formula	space group	case	method	remark	result	lab value
In2SiS	I-42d	-	DFT-LDA	doubtful: it includes the strain energy of another functional's geometry	E_form -0.18 eV atom⁻¹	-
In5N2P2As	R3m	+0.8% biaxial strain in the (0001) plane	HSE06 hybrid DFT	-	mean atomic volume 22.0 Å³ per atom	-
Pb2Si3C4Ge	R3m	at 6 GPa	HSEsol	-	calculated band gap 0.00 eV	-
Cu7Si	Fm-3m	-	r2SCAN meta-GGA	without LO-TO splitting	highest phonon wavenumber at q = 0 (without LO–TO splitting) 286 cm⁻¹	-
HfRuVN3	Imm2	-	DFT (PBEsol)	-	lowest optical phonon frequency at Γ (imaginary shown as negative) 53.71 cm⁻¹	-
tetragonal barium peroxide	I4/mmm	-	r2SCAN meta-GGA	without LO-TO splitting	highest phonon wavenumber at q = 0 (without LO–TO splitting) 911 cm⁻¹	highest zone-centre phonon = 843 cm⁻¹ (powder, Raman)
InHf2N	P6_3/mmc	+3% biaxial strain in the (11-20) plane, other dimensions held	HSE06 hybrid DFT	-	lowest optical phonon frequency at Γ (imaginary shown as negative) 45.05 cm⁻¹	-
Cu3Rh2IrMg6	C2/m	at 3 GPa	HSE06 hybrid DFT	-	calculated band gap 0.00 eV	-
PbHf2	I4/mcm	-	HSE06 hybrid DFT	-	DOS within ~0.4 eV of E_F 0.304 states/eV per atom	-
Sc2InN3	Immm	-	r2SCAN meta-GGA	-	mean atomic volume 11.9 Å³ per atom	-
SnNa2MgTe4	I-4	-	rev-vdW-DF2	-	E_form -0.60 eV atom⁻¹	-
3R-cuprous aluminate	-	-	PET-OMat-S (machine-learned potential)	-	mean atomic volume 10.2 Å³ per atom	volume = 10.04 Å³/atom (diffraction)
Au2TiCaGe	I-4m2	-	PET-OMat-S (machine-learned potential)	-	E_form -0.52 eV atom⁻¹	-
Sr3CaSe8	P2	+0.8% uniaxial strain along [001]	TPSSh	-	calculated band gap 1.35 eV	-
FeB2	P63/mmc	-	r2SCAN meta-GGA	-	ρ_calc 5.710 g/cc; mean nearest-neighbour distance 1.875 Å; a-axis length 2.791 Å; unit cell dimension c 6.677 Å; average Fe-site bond length (8 nearest neighbors) 2.059 Å	-
MgYPt2Al2	P-3m1	-	r2SCAN meta-GGA	-	ρ_calc 8.476 g/cc; mean nearest-neighbour distance 2.687 Å; a-axis length 4.391 Å; unit cell dimension c 6.540 Å; average Y-site bond length (14 nearest neighbors) 3.200 Å	-